{"formula": "EuO(NO3)", "sg": "Aem2", "xc": "r²SCAN+rVV10", "average electron effective mass [m_e]": 17.00}
{"formula": "Nb12Ga3Si", "sg": "Pmmm", "xc": "DFT-r2SCAN", "Si 3p PDOS per atom integrated over occupied states": 2.8, "DOS-weighted average of E − E_F over occupied Si 3p states [eV]": -3.41}
{"formula": "HfGaAl2", "sg": "I4/mmm", "xc": "DFT-r2SCAN", "elastic tensor component C11 [GPa]": 204, "elastic tensor component C12 [GPa]": 109, "elastic tensor component C13 [GPa]": 47.1, "elastic tensor component C33 [GPa]": 229, "elastic tensor component C44 [GPa]": 95.1, "elastic tensor component C66 [GPa]": 141}
{"formula": "Na2BeTe2", "sg": "Ibam", "xc": "r²SCAN+rVV10", "average QTAIM atomic volume of Na [Å3]": 10.2, "average QTAIM atomic volume of Be [Å3]": 3.2, "average QTAIM atomic volume of Te [Å3]": 53.2}
{"formula": "Sc2GeTe4", "sg": "C2/m", "xc": "GW (G₀W₀@r²SCAN)", "calculated smallest direct gap [eV]": 1.40, "quasiparticle renormalization factor Z at the VBM": 0.76, "CBM quasiparticle weight Z": 0.73, "calculated SOC-corrected band gap [eV]": 0.86, "calculated smallest same-k valence-to-conduction gap with SOC [eV]": 1.27}
{"formula": "SrLaIn2", "sg": "P21/m", "xc": "DFT-r2SCAN", "In 5p PDOS per atom integrated over occupied states": 2.5, "DOS-weighted average of E − E_F over occupied In 5p states [eV]": -1.29}
{"formula": "Cu2SiS3", "sg": "Fdd2", "xc": "DFT-HSE06", "calculated band gap [eV]": 2.15, "expt.": "Cu2SiS3 (Cc): band gap 2.56 eV (powder)"}
{"formula": "GdPtSn", "sg": "P-62m", "xc": "DFT-r2SCAN", "plasma frequency [eV]": 2.57, "RMS Fermi velocity [×10⁵ m/s]": 4.36, "ρ·λ [×10⁻¹⁶ Ω m²]": 34.6, "min. plasma freq. [eV]": 1.97, "plasma frequency along the direction where it is highest [eV]": 3.47, "ρ × λ (best axis) [×10⁻¹⁶ Ω m²]": 18.7}
{"formula": "Y2Co3AlGe4", "sg": "P-4m2", "xc": "DFT-r2SCAN", "Y 4d projected DOS at the Fermi level (states/eV per Y atom)": 0.41, "Co 3d projected DOS at the Fermi level (states/eV per Co atom)": 0.83, "Al 3p projected DOS at the Fermi level (states/eV per Al atom)": 0.13, "Ge 4s projected DOS at the Fermi level (states/eV per Ge atom)": 0.020, "Ge 4p projected DOS at the Fermi level (states/eV per Ge atom)": 0.20}
{"formula": "HoCu2In", "sg": "Fm-3m", "xc": "DFT-r2SCAN", "ε″ (interband, 3 eV)": 13, "ε″ (interband, 5 eV)": 9.2}
{"formula": "ZrOsP", "sg": "Pnma", "xc": "DFT-r2SCAN", "ε″ (interband, 3 eV)": 18, "ε″ (interband, 5 eV)": 13}
{"formula": "LaZrAu2Ga2", "sg": "P-6m2", "xc": "DFT-r2SCAN", "ε″ (interband, 3 eV)": 14, "ε″ (interband, 5 eV)": 9.8}
{"formula": "LaRuIn4", "sg": "Pmma", "xc": "DFT-r2SCAN", "real part of the dielectric constant at a wavelength of 633 nm": 0.83, "imaginary part of the relative permittivity at 633 nm": 24}
{"formula": "ZrMnCo2Ir2Al2", "sg": "P-4m2", "xc": "DFT-r2SCAN", "Ir 5d PDOS per atom integrated over occupied states": 8.1, "DOS-weighted average of E − E_F over occupied Ir 5d states [eV]": -3.31, "Al 3p PDOS per atom integrated over occupied states": 2.4, "DOS-weighted average of E − E_F over occupied Al 3p states [eV]": -3.72}
{"formula": "Sc4P3Se", "sg": "Cmmm", "xc": "DFT-r2SCAN", "Se-site V_zz [×10²¹ V/m²]": -0.92, "asymmetry parameter η of the Se EFG tensor": 0.45}
{"formula": "CuSc4N3", "sg": "P63/mmc", "xc": "DFT-HSE06", "maximum absolute local magnetic moment on Sc (atomic-sphere integration) [Bohr magnetons]": 0.14, "maximum absolute local magnetic moment on Cu (atomic-sphere integration) [Bohr magnetons]": 0.14}
{"formula": "Rb2HgNpCl6", "sg": "R3", "xc": "r²SCAN+U", "volume [A^3/atom]": 40.8}
{"formula": "Co2FeF6", "sg": "C2/m", "xc": "r²SCAN+U", "magnetic moment [Bohr magnetons per atom]": 0.22}
{"formula": "Ba2Zn3In4Sn", "sg": "P-4m2", "xc": "DFT-r2SCAN", "lightness (L*)": 81, "a* coordinate in CIELAB color space": 0.00, "colour coordinate b*": -2, "CIELAB chroma C*": 2}
{"formula": "Ti6Pt7Al16", "sg": "Fm-3m", "xc": "DFT-r2SCAN", "real part of the dielectric constant at a wavelength of 633 nm": 7.7, "imaginary part of the relative permittivity at 633 nm": 27}
{"formula": "Ag2Au4In3", "sg": "C2/m", "xc": "DFT-r2SCAN", "bare intraband plasma frequency ħω_p [eV]": 6.45, "lowest principal unscreened plasma frequency [eV]": 6.04, "energy of the lowest plasmon mode [eV]": 9.78, "quasi-static Q_LSPR (−ε_1/ε_2) at 633 nm": 0.91, "fraction of incident sunlight absorbed by an opaque specimen [%]": 23, "visible transmittance T_vis at a film thickness of 10 nm [%]": 20}
{"formula": "LaCuIn2", "sg": "I4/mmm", "xc": "DFT-r2SCAN", "Fermi-level density of states [per eV per atom]": 0.49}
{"formula": "CoHfCl6", "sg": "C2/c", "xc": "r²SCAN+U+rVV10 shifted to the HSE06 gap", "RI (long-wavelength limit)": 1.88, "optical permittivity ε_opt": 3.55, "n(589 nm)": 1.92, "long-wavelength birefringence": 0.038, "Δn(589 nm)": 0.043, "V-number": 30}
{"formula": "Pd4Pt2Zn", "sg": "C2/m", "xc": "DFT-r2SCAN", "elastic tensor component C46 [GPa]": 3.1}
{"formula": "LuHfH4", "sg": "P4/mmm", "xc": "DFT-r2SCAN", "minimum Hf–H interatomic distance [Å]": 2.04, "minimum Lu–H interatomic distance [Å]": 2.14}
{"formula": "PrMgSi2", "sg": "I41/amd", "xc": "DFT-r2SCAN", "lightness (L*)": 77, "a* coordinate in CIELAB color space": -1, "colour coordinate b*": 1, "CIELAB chroma C*": 1}
{"formula": "BaZn2(PO4)2", "sg": "P21/c", "xc": "DFT-r2SCAN", "average electron effective mass [m_e]": 0.51}
{"formula": "Y4Te3Se", "sg": "Cmmm", "xc": "r²SCAN+rVV10", "ε″ (interband, 3 eV)": 2.9, "ε″ (interband, 5 eV)": 8.0}
{"formula": "Ti2V3Mo4", "sg": "P-3m1", "xc": "DFT-r2SCAN", "volume [A^3/atom]": 14.9}
{"formula": "K6MnF8", "sg": "Fm-3m", "xc": "r²SCAN+U", "spacing between the uppermost valence band and the next one of like spin [eV]": 0.00, "energy distance to the opposite-spin VBM [eV]": 2.92}
{"formula": "Ag3CuCl8", "sg": "C2/m", "xc": "r²SCAN+U+rVV10", "mean net atomic charge of Ag from Bader analysis [e]": 0.83, "mean net atomic charge of Cu from Bader analysis [e]": 1.01, "mean net atomic charge of Cl from Bader analysis [e]": -0.44}
{"formula": "RaLaMgRuO6", "sg": "I-4", "xc": "DFT-r2SCAN", "maximum spin moment within an atomic sphere [Bohr magnetons]": 1.53}